| crystal | symmetry | system | theory | remark | result | experiment |
|---|---|---|---|---|---|---|
| BaPt$_{3}$ | R$\bar{3}$m | -4.5% axial strain along [11$\bar{2}$0] at fixed cross-section | HSE06 hybrid DFT | without LO-TO splitting | highest zone-center phonon 207 cm⁻¹ | - |
| RbKMg2As2 | P4mm | - | HLE17 | doubtful | hole mass (harmonic mean over directions) 0.796 m_e | - |
| RuMoCN | Amm2 | - | GGA-PBEsol | - | formation energy 0.1 eV per atom | - |
| zincblende magnesium selenide | - | biaxial ε$_{∥}$ = +0.75%, (111) plane | HSE06 hybrid DFT | - | lowest optical phonon at the zone centre (negative if imaginary) 268.1 cm⁻¹ | - |
| monoclinic ClN<sub>3</sub>Pb | No. 11 | under uniaxial strain of +2.4% in the [001] direction | HISS | - | computed band gap 4.1 eV | - |
| YTiNbIr$_{2}$ | I$\bar{4}$m2 | - | PBEsol+DMFT | - | largest lasting moment of a d shell in the paramagnet 0.102 μB; largest instantaneous moment of a d shell 1.720 μB; mass enhancement of the quasiparticles 1.059 | - |
| LaNiAl$_{4}$Ge$_{2}$ | R$\bar{3}$m | biaxial ε$_{∥}$ = -1%, (0001) plane | GGA-PBEsol | without LO-TO splitting | highest zone-center phonon 328 cm⁻¹ | - |
| Ga$_{2}$Ge | C2/m | - | GGA-PBEsol | doubtful: the cells may differ in a second way, such as a distortion that only some of them made, so their differences needn't come from the stated change | mean distance from the Ge site to its 12 nearest neighbours 2.966 Å | - |
| Ga$_{2}$Al$_{3}$N$_{5}$ | Imm2 | at a pressure of 15 GPa | GGA-PBEsol | - | lowest optical phonon at the zone centre (negative if imaginary) 129.2 cm⁻¹; mean lattice thermal conductivity at 300 K 129.6 W/(m K); mean lattice thermal conductivity at 300 K with a single isotope of each element 138.7 W/(m K) | - |
| Mo$_{2}$AlRh | Cmmm | lattice parameters set to Mo$_{2}$IrRh values | GGA-PBEsol | - | density of states within about 0.2 eV of the Fermi level 0.770 states/eV per atom; mean Fermi velocity 3.669 10⁵ m/s; Drude plasma energy (mean over directions) 5.475 eV; resistivity times mean free path, ρλ (mean over directions) 8.842 10⁻¹⁶ Ω m² | - |
| ScZn$_{2}$SbS$_{5}$O | P1 | - | r2SCAN meta-GGA | doubtful | hole mass (harmonic mean over directions) 1.092 m_e | - |
| Tl2PtBr4Cl2 | I4/mmm | - | GGA-PBEsol | - | electron effective mass 0.44 electron masses | - |
| Mg$_{2}$CdO$_{3}$ | P$\bar{3}$m1 | at a pressure of 6 GPa | r2SCAN meta-GGA | doubtful | lattice thermal conductivity along the c axis at 300 K 11.35 W/(m K) | - |
| Ca$_{2}$SnO$_{4}$ (calcium orthostannate) | Pbam | - | HSE06 hybrid DFT | - | lowest optical phonon at the zone centre (negative if imaginary) 106.5 cm⁻¹ | - |
| Mn2AlPb | I4mm | - | HSE06 hybrid DFT | doubtful: differences from other cells or methods may come from unequal k-meshes, smearings or other settings | lowest optical phonon at the zone centre (negative if imaginary) 67.92 cm⁻¹ | - |
| PbSi2 | P2/m | - | HSE06 hybrid DFT | - | volume 26 Å³ per atom | - |
| Mg$_{2}$CdZnO$_{4}$ | Amm2 | - | PET-OMAD-S+D3(BJ) (machine-learned potential) | - | volume 13 Å³ per atom | - |
| Hf2B3C | Imm2 | - | GGA-PBEsol | - | elastic Debye temperature 631.6 K | - |
| Li$_{5}$HF$_{4}$ | R$\bar{3}$m | - | GGA-PBEsol | - | hole mass (harmonic mean over directions) 1.479 m_e; shear modulus (Hill average) 49.53 GPa; Young's modulus (Hill average) 117.8 GPa; elastic constant C11 135.8 GPa; elastic constant C12 30.93 GPa | - |
| Cu$_{5}$Ge | R32 | - | SevenNet-0 (machine-learned potential) | - | volume 12 Å³ per atom | - |
| Al$_{2}$Pt | I4/mcm | - | HISS | - | volume 16 Å³ per atom | Al2Pt (Fm-3m): volume = 17.20 Å³/atom (diffraction) |
| Pb$_{3}$SnTi$_{2}$O$_{9}$ | P4mm | - | mBEEF | - | computed smallest direct gap 2.820 eV | - |
| V$_{6}$GeSn$_{5}$ | P3m1 | - | r2SCAN meta-GGA | doubtful | density 5.470 g/cm³; mean distance to the nearest neighbour 2.410 Å; lattice constant a 4.266 Å; lattice constant c 18.72 Å; mean distance from the V site to its 4 nearest neighbours 2.538 Å | - |
| LaW$_{2}$Al$_{4}$ | I4/mmm | - | HISS+SOC | - | volume 18 Å³ per atom | - |
| MgPb$_{3}$SnS$_{5}$ | R3m | -3.6% axial strain along [0001] at fixed cross-section | PET-OMAD-S (machine-learned potential) | without LO-TO splitting | highest zone-center phonon 284 cm⁻¹ | - |
| MgLaZn2Ga | I-4m2 | - | GGA-PBEsol | - | volume 20 Å³ per atom | - |
| TeSe2 | Cmmm | - | MS-PBEl | doubtful: it includes the strain energy of another functional's geometry | formation energy 0.1 eV per atom | - |
| In$_{3}$Al$_{3}$Sb$_{2}$As$_{4}$ | P3m1 | biaxial ε$_{∥}$ = -3%, (11$\bar{2}$0) plane | GGA-PBEsol | - | volume 27 Å³ per atom | - |
| Ta$_{3}$Ni | P4/mmm | - | MACE-MPA-0 (machine-learned potential) | without LO-TO splitting | highest zone-center phonon 140 cm⁻¹ | - |
| HgZn2S3 | P63mc | - | GGA-PBEsol | doubtful | mean electronic relative permittivity 7.307; mean lattice thermal conductivity at 300 K 3.060 W/(m K); lattice thermal conductivity across the c axis at 300 K 3.754 W/(m K); lattice thermal conductivity along the c axis at 300 K 1.673 W/(m K); mean lattice thermal conductivity at 300 K with a single isotope of each element 3.165 W/(m K); long-wavelength refractive index (mean over directions) 2.703 | - |
| Cd$_{2}$GeSiAs$_{4}$ | I$\bar{4}$ | at a pressure of 3 GPa | r2SCAN meta-GGA | - | volume 24 Å³ per atom | - |
| FeZn5 | R32 | - | r2SCAN meta-GGA | not the ground state; without LO-TO splitting | highest zone-center phonon 235 cm⁻¹ | - |